Calculated properties

[r2SCAN meta-GGA] VNbN2 (space group P-6m2): phonon-induced electrical resistivity parallel to the basal plane at 300 K = 22.62 μΩ·cm, phonon-induced electrical resistivity in the c direction at 300 K = 21.30 μΩ·cm, electron-phonon mass enhancement parameter λ = 0.203, electronic mean free path ℓ at 300 K = 11.61 nm
[vdW-DF-C09] Ti2NbCN2 (space group I4/mmm, No. 139) (remark: doubtful: it includes the strain energy of another functional's geometry): formation energy per atom = -1.7 eV per atom
[r2SCAN meta-GGA] Ba2N (space group R-3m, No. 166), -1.2% biaxial strain in the (0001) plane: out-of-plane strain normal to (0001) = 0.337 %
[PET-MAD-S 1.6 (machine-learned potential)] NbRuPtIr (space group P4mm) (remark: without LO-TO splitting): highest-frequency Γ mode without LO–TO splitting = 223 cm-1
[RPBE] BN (space group F-43m), -1% biaxial strain in the (111) plane: m_e* = 0.39 mₑ
[PET-OMAD-S (machine-learned potential)] K4H3I (space group Pm-3m, No. 221): θ_D from the mean sound velocity = 234.8 K
[DFT (PBE)] zinc-blende GaAs (space group F-43m), +3% biaxial strain in the (001) plane (remark: doubtful: so small a gap may close between the k-points): theoretical band-gap energy = 0.0 eV [lab value: unstrained GaAs (F-43m): band gap = 1.4 eV (300 K)]
[r2SCAN meta-GGA] TaTiW2 (space group P4/mmm, No. 123): B_0 = 229 GPa
[HSE06+D3(BJ)] BaCuSF (space group P4/nmm, No. 129): theoretical band-gap energy = 2.7 eV [lab value: band gap = 3.2 eV (optical measurement)]
[r2SCAN meta-GGA] AlB2-type MgB2 (space group P6/mmm, No. 191): electron-phonon resistivity at 300 K = 6 μΩ·cm [lab value: resistivity = 9.6 μΩ cm (polycrystal, 300 K)]
[DFT-LDA] zircon-type LuAsO4: m_e* = 0.42 mₑ
[rSCAN] HfSiC2 (space group P3m1, No. 156), +3% uniaxial strain along [1-100]: m_e* = 0.34 mₑ
[DFT-LDA] ZnAl2Se4 (space group I-4): theoretical minimum direct band gap = 2.086 eV [lab value: band gap = 3.5 eV (single crystal, 298 K)]
[r2SCAN meta-GGA] RuIrGeV (space group P4mm, No. 99): volume per atom = 14 Å³ per atom
[PET-OMAD-S (machine-learned potential)] antifluorite Li2S: v_L (polycrystal) = 6.850 km s⁻¹, aggregate shear-wave velocity V_S = 4.300 km s⁻¹, θ_D from the mean sound velocity = 571.0 K
[DFT (PBEsol)] MgCN2 (space group R-3m), -1.2% biaxial strain in the (0001) plane: m_e* = 0.94 mₑ
[optB88-vdW] LaRu2Si2 (space group I4/mmm): volume per atom = 18 Å³ per atom
[AM05] ZrSnS4 (space group I-4, No. 82): theoretical band-gap energy = 1.3 eV
[DFT (PBEsol)] NaCl-type ScSb: electronic density of states near the Fermi level (within about 0.4 eV) = 0.201 states/eV per atom, Voigt–Reuss–Hill shear modulus = 36.82 GPa, polycrystalline Young's modulus (Hill) = 94.50 GPa, elastic stiffness c11 = 168.4 GPa, elastic stiffness c12 = 24.79 GPa, elastic stiffness c44 = 22.73 GPa
[DFT (PBEsol)] fluorite-type AuGa2, +3% biaxial strain in the (001) plane: theoretical band-gap energy = 0.0 eV [lab value: unstrained AuGa2 (CaF2 type, Fm-3m): band gap = 0 eV (a metal, no gap)]
[DFT (PBEsol)] body-centered cubic V, -1% biaxial strain in the (001) plane (remark: doubtful): electron-phonon mass enhancement parameter λ = 1.575 [lab value: unstrained V (Im-3m): electron–phonon coupling constant = 0.6 (empirical, from tunnelling, Tc and specific heat)]
[DFT (PBEsol)] C15 LaPt2 (space group Fd-3m, No. 227) (remark: without LO-TO splitting): highest-frequency Γ mode without LO–TO splitting = 208 cm-1
[HSE06@PBE] InGaAlN3 (space group P3m1, No. 156), -2.4% biaxial strain in the (0001) plane, other dimensions held: theoretical minimum direct band gap = 2.014 eV
[r2SCAN meta-GGA] TiZrC2 (space group I4_1/amd, No. 141): electronic density of states near the Fermi level (within about 0.2 eV) = 0.131 states/eV per atom, Voigt–Reuss–Hill shear modulus = 171.0 GPa, polycrystalline Young's modulus (Hill) = 414.4 GPa, elastic stiffness c11 = 475.0 GPa, elastic stiffness c12 = 115.6 GPa, elastic stiffness c13 = 120.8 GPa